First-principles data

formula	symmetry	functional	result	measured
BaB2HfO6	R-3, No. 148	mBEEF	mean atomic volume 13 Å³/atom	BaB2HfO6 (R3c): volume 13.00 Å³/atom (295 K, diffraction)
Al4Zr2C5	R-3m, No. 166	r2SCAN	lattice parameter a 3.341 angstrom; lattice parameter c 41.00 angstrom; density 4.405 g/cm^3; average nearest-neighbor distance 2.090 angstrom; shortest Zr nearest-neighbour distance 2.360 angstrom; distance from Zr to its farthest first-shell neighbor 2.383 angstrom	-
SrVCoP2	I-4m2, No. 119	PBEsol	lattice parameter a 3.799 angstrom; lattice parameter c 11.79 angstrom; density 5.065 g/cm^3; average nearest-neighbor distance 2.458 angstrom	-
Co2Ag2CuRu	C2/m, No. 12	PBEsol	net magnetization 0.8 Bohr magnetons per atom	-